First-principles data

Calculations on Mo2Te3 (P21/m, No. 11) with rev-vdW-DF2 yield a cell volume per atom of 25.8 Å3/atom.

In experiments on BaZnSi (P63/mmc), the volume is 26.90 Å³/atom (diffraction). With DFT (r2SCAN), we obtain for BaZnSi (P4/nmm, No. 129) a cell volume per atom of 25.7 Å3/atom.

Calculations on Be2AlSbTe2 (P63mc, No. 186) with r2SCAN+rVV10 yield a cell volume per atom of 24.7 Å3/atom.

With r2SCAN+rVV10, we obtain for CuZr16Br31 (R3m) a cell volume per atom of 24.7 Å3/atom.

Experimentally, KCuTe (P63/mmc) has a volume of 28.57 Å³/atom (diffraction). With hybrid DFT (HSE06), we obtain for KCuTe (P63/mmc, No. 194) a cell volume per atom of 29.3 Å3/atom.

Calculations on Ru3Al2Te (P4/nmm) with DFT (r2SCAN) yield a cell volume per atom of 17.6 Å3/atom.

In experiments on Sr2In2O5 (Ima2), the volume is 15.46 Å³/atom (diffraction). Calculations on brownmillerite Sr2In2O5 with DFT (r2SCAN) yield a cell volume per atom of 15.6 Å3/atom.

With DFT (r2SCAN), we obtain for HfTiO4 (P2/c, No. 13) a cell volume per atom of 10.5 Å3/atom.

Calculations on Mg2Hg7Se2S7 (Imm2) with r2SCAN+rVV10 yield a cell volume per atom of 25.6 Å3/atom.

Calculations on Nd2Sc13Hf15N30 (C2/m, No. 12) with DFT (r2SCAN) yield a cell volume per atom of 11.8 Å3/atom.

With r2SCANh, we obtain for AgSc31Se32S16 (P-1) a cell volume per atom of 23.3 Å3/atom.

Calculations on Sc3Nb2Si3 (P63/mcm) with DFT (r2SCAN) yield a cell volume per atom of 17.9 Å3/atom.

With DFT (r2SCAN), we obtain for Hf3SiB4 (P-6m2, No. 187) a cell volume per atom of 11.9 Å3/atom.

With DFT-PBEsol, we obtain for Nb14BeAl6C7 (P63/m, No. 176) a cell volume per atom of 14.2 Å3/atom.

With r2SCAN+U, we obtain for GaTi3O8 (C2/m, No. 12) a cell volume per atom of 10.4 Å3/atom.

Calculations on HfAs2O7 (P21, No. 4) with DFT (r2SCAN) yield a cell volume per atom of 15.4 Å3/atom.